Calculated properties

Calculations on orthorhombic Sn2GeS3 (No. 62) with r2SCAN+rVV10 yield a calculated electronic band gap of 0.8 eV.
Calculations on monoclinic La4Mn3O12 (No. 12) with DFT-HSE06 yield a calculated electronic band gap of 3.5 eV.
With r2SCANh, we obtain for trigonal Ca3Mg3In3Si3SbAs2 (No. 157) a calculated electronic band gap of 1.0 eV.
Calculations on Ti4Ni5Sb5 (I-4) with DFT-r2SCAN yield a calculated electronic band gap of 0.0 eV.
With DFT-HSE06, we obtain for tetragonal NaHg2GaSe4 (No. 82) a calculated electronic band gap of 1.2 eV.
Calculations on monoclinic Pa2O3(OH)4·5H2O (No. 5) with DFT-HSE06 yield a calculated electronic band gap of 5.3 eV.
Calculations on trigonal ZrMo2O8 (No. 163) (start: r²SCAN) with GW (G₀W₀@r2SCAN) yield a calculated electronic band gap of 5.2 eV.
Calculations on orthorhombic GaCrMo2O8 (No. 71) with r2SCAN+U yield a calculated electronic band gap of 1.2 eV.
With DFT-r2SCAN, we obtain for hexagonal Sc3Hf2Ge3 (No. 193) a calculated electronic band gap of 0.0 eV.
With r2SCAN+rVV10, we obtain for trigonal Ba3SbTe (No. 156) (no spin) a calculated electronic band gap of 0.0 eV.
Calculations on BaNiO2 (Pnma) with DFT-HSE06 yield a calculated electronic band gap of 3.1 eV.
With DFT-HSE06, we obtain for RuC (F-43m) a calculated electronic band gap of 1.3 eV.
Calculations on orthorhombic MgScO(BO3) (No. 62) with DFT-HSE06 yield a calculated electronic band gap of 6.4 eV.
Calculations on polar corundum FeGaO3 with r2SCAN+U+rVV10 yield a calculated electronic band gap of 2.8 eV. Experiment gives FeGaO3 (rhombohedral, R3c) a band gap of 2.26 eV (film, nanostructure, UV-vis absorption).
With r2SCAN+rVV10, we obtain for BiGeTe2 (P-3m1) a calculated electronic band gap of 0.0 eV.
Calculations on Ba12Sr5RhU6O36 (P-1) with DFT-HSE06 yield a calculated electronic band gap of 3.0 eV.